PBEsol+U predicts that Mg substituting for Mn in ilmenite-type MnNiO3 (R-3) (12.5% Mg) (remark: not the ground state) has a theoretical largest energy gap near the Fermi level of 0.985 eV and a theoretical highest occupied to lowest unoccupied eigenvalue gap of 0.000 eV. In experiments on MnNiO3 (rhombohedral, R-3), the band gap is 2.2 eV (nanostructure, UV-visible absorption).

PET-OMat-S (machine-learned potential) gives the (110) surface plane of BCoFe (Fmmm, no. 69) (5.3 Å thick film) a surface formation energy of 2.67 J m-2.

PET-OMat-S (machine-learned potential) predicts that V substituting for Nb (site 1 of 5) in Ta3Nb5N8 (Pm) (1 in 10) has a substitution energy E_sub of 0.15 eV.

r2SCAN+D3(BJ) gives a nanosheet of In6SSe5 (Cm, no. 8) (1L) an E_vac − E_CBM of 4.20 eV.

r2SCAN+D3(BJ)-ATM predicts that the (111) surface plane of Cs2SnI6 (cesium tin(IV) iodide) (Fm-3m, no. 225) (13.3 Å thick film) has a theoretical Eg (direct) of 0.575 eV.

DFT (PBE) gives the (111) surface of L12 MnPt3 (Pm-3m) (8.9 Å film) a max. atomic spin moment ms of 3.908 μB.

DFT-LDA predicts that I4MgZn (P2/m, no. 10) has a theoretical band gap of 1.85 eV.

DFT (PBEsol) gives the Ga(Pb) defect in N4PbSi2 (I-42d, no. 122) (1/4 substitution) (remark: doubtful: the moment doesn't fit the electron count, so bands are partly filled on this k-mesh) a M_tot per cell of 0.814 μB and a max. atomic spin moment ms of 0.025 μB.

DFT (PBE) gives the (010) surface plane of CoFe3NiPd (Amm2, no. 38) (5.6 Å thick film) a mean nearest-neighbour distance of 2.488 Å, a slab thickness between the outermost nuclei of 3.916 Å and a separation of the closest pair of atoms of 2.409 Å.

PW91 gives Al2As3Ga2P (Fmm2, no. 42) a volume per atom of 23.0 Å^3/atom.

DFT (PBEsol) gives AlInO3 (R3c, no. 161) an a-axis lattice constant of 5.142 Å and a c of 13.32 Å.

PET-MAD-S 1.6+D3(BJ) (machine-learned potential) gives a nanosheet of In4SSeTe2 (Cm, no. 8) (thickness of 2 layers) a cleavage energy Ecl of 0.31 J m-2.

DFT (PBE) gives the Sb(Nb) defect in NbC (niobium carbide) (F-43m, no. 216) (1/16 substitution) a substitution energy E_sub of 3.35 eV.

DFT (PBE) gives the (110) surface of rutile HfO2 (P42/mnm) (13.8 Å film) an ionisation energy of 7.35 eV.

EAM (force field) gives the (111) surface plane of Cu3Ni (Pm-3m, no. 221) (6.1 Å thick film) a surface formation energy of 1.54 J m-2.

DFT-LDA gives a (10-10) film of CaGa2 (about 8 Å thick, with Al for the outermost Ga) (remark: doubtful) an electronic density of states near the Fermi level (within about 0.2 eV) of 0.698 states/eV per atom.

DFT-LDA gives the neutral V(Rb) defect (10-fold site) in Bi3Rb2 (Fmmm, no. 69) (30-atom supercell) an electronic density of states near the Fermi level (within about 0.4 eV) of 0.455 states/eV per atom.

rev-vdW-DF2 predicts that MoTe4Ti (C2/m, no. 12) has an enthalpy of formation of -0.37 eV per atom.

DFT (PBE) gives Mo6AlSi (Pm-3) an a-axis lattice constant of 4.937 Å.

PET-OMat-S (machine-learned potential) predicts that the (311) surface plane of Ni (nickel) (Fm-3m, no. 225) (8.3 Å thick film) has a surface formation energy of 2.46 J m-2. Experimentally, Ni (Fm-3m) has a mean surface energy of 2.28 J/m².

DFT (PBEsol) gives the Sn(Al) defect in AlInO6Sc2 (R3, no. 146) (1/4 substitution) (remark: doubtful: it includes the strain energy of another functional's geometry) a substitution energy E_sub of 5.25 eV.

r2SCAN+D3(BJ) gives a nanosheet of ZrSe3 (zirconium triselenide) (P2_1/m, no. 11) (thickness of 2 layers) an ionisation energy of 5.60 eV.

DFT (PBE) gives the (010) surface of orthorhombic MgSiN2 (Pna21) (13.0 Å film) a theoretical Eg (direct) of 3.170 eV. In experiments on MgSiN2 (Pna21), the smallest direct gap is 6.35 eV (film, optical transmittance).

DFT (PBEsol) gives the neutral V(Mo) defect in a sheet of MoSe4W (36-atom supercell) an ionisation energy of 4.93 eV.